Simulation summary

Compound, Space group, Case, Functional, Result, experiment
β-W-type InNb3, -, -, PET-MAD-S 1.6 (machine-learned potential), atomic volume 18.8 Å3/atom, volume = 18.64 Å³/atom (diffraction)
(11-20) NbHfCN surface, "R3m, No. 160", 9.6 Å slab, PET-OMAD-S (machine-learned potential), surface energy σ 3.04 J/m^2, -